Crystal & Space group & System & Theory & Average electron effective mass [mₑ] & experiment \\
\hline
Ga7Te10 & R32 & at 4 GPa & r2SCAN meta-GGA & 0.37 & - \\
SnSiO4 & P2, monoclinic & uniaxially strained by -1.5% along [100] & PBE+D3(BJ) & 0.48 & - \\
Rb2Ni3S4 & Fmmm, orthorhombic & - & vdW-DF-cx & 1.13 & - \\
ScTeCl & - & freestanding sheet, uniaxially strained by +1% along a shortest lattice vector & DFT (PBEsol) & 0.85 & - \\
ScInGeSiO7 & P1, triclinic & - & DFT-LDA & 0.46 & - \\
PbSi3C4 & Cm & - & GFN1-xTB (tight binding) & 0.59 & - \\
GeSi2N4 & Pm, monoclinic & uniaxially strained by -3% along [001] & DFT (PBE) & 0.40 & - \\
Cs2Pb2Cl3Br3 & Cm, monoclinic & +1.6% biaxial strain parallel to (100) & DFT-LDA & 0.27 & - \\
Sn3SiO8 & Pmmm, orthorhombic & +1% biaxial strain parallel to (010) & AM05 & 0.16 & - \\
BaPbHf2O6 & Pmm2 & +1.6% uniaxial strain along [001] & DFT (PBEsol) & 0.99 & - \\
MoTe2 & - & freestanding sheet & DFT-LDA & 0.58 & - \\
SrTiO3 & Imma & -2.4% biaxial strain in the (001) plane & DFT (PBE) & 0.63 & SrTiO3 (Pm-3m): electron mass = 1.8 mₑ (roughly, a density-of-states mass, at light doping, below 9 K, from the electronic specific heat, on Nb-doped single crystals) \\